At the at 0 K, the Pockels tensor level, SbBrF₂ (P2₁/c, no. 14) shows a largest clamped Pockels coefficient r of 0.00 pm/V, a clamped n³r over the permittivity along the field in the best direction of 0.00 pm/V and a largest clamped n³r of 0.00 pm/V.
At the HSE06 level, GeB2O5 (P21/c) shows a calculated band gap of 5.71 eV.
According to r²SCAN, the (010) surface plane of RhAuAg₂S₄ (Pbam, no. 55) (remark: may be polar) has a surface energy of 0.68 J/m2.
At the r²SCAN level, orthorhombic CaZrO3 (Pnma) shows a density of 4.62 g/cm³, an energy above competing phases of -20 meV/atom and a cohesive energy of 6.85 eV/atom. Measurements on it find a density of 4.621 g/cm³ (perovskite type, X-ray cell volume).
According to phonons alone in r²SCAN, at 300 K, NiSmB₄ (I4/mmm, no. 139) has a mean free path of electrons at 300 K in r2SCAN of 7.3 nm.
At the r²SCAN level, Ti₂KCs₅O₇ (Pc, no. 7) shows a volume of 23.3 Å³/atom.
According to TASK, zinc orthosilicate phase II has a calculated excess of the least direct gap over the band gap in TASK of 0.11 eV.
At the HSE06 level, barium nickel trioxide (P6₃cm, no. 185) shows a volume of 13.3 Å³/atom. As measured, BaNiO3 (P63mc) has a volume of 13.20 Å³/atom (diffraction).
At the HSE06 level, SnZrN₂ (R-3m, no. 166) shows a calculated band gap of 0.34 eV.
According to r²SCAN, the (001) surface of Ni3CdZn2Al12 (P4/mmm) (no spin) has a surface energy of 1.03 J/m2.
At the HSE06 with independent particles level, Ti₂InLiO₆ (Pmc2₁, no. 26) (wavelength: 589) shows an absorption coefficient at 589 nm on HSE06's bands of 0 per μm, an electronic permittivity by independent particles on HSE06's bands of 4.56 and a Abbe number on HSE06's bands of 24.9.
According to r²SCAN, gallium(II) oxide (Amm2, no. 38) has a shear modulus of 33 GPa and a Young's modulus of 86.5 GPa.
At the HSE06 level, Zr3Pt3Sb4 (I-43d) shows a calculated least direct gap of 1.37 eV and a calculated band gap with spin-orbit coupling of 1.04 eV.
At the r²SCAN level, the (01-11) surface of ScNb2N2H (P-3m1) shows a surface energy of 2.02 J/m2.
At the r²SCAN, from the Fermi surface level, Sr3FeVReO9 (P4mm) shows a mean plasma frequency of 2.07 eV.
According to r²SCAN+rVV10, the (100) surface of Au2Hg (Immm) has a work function of 4.78 eV.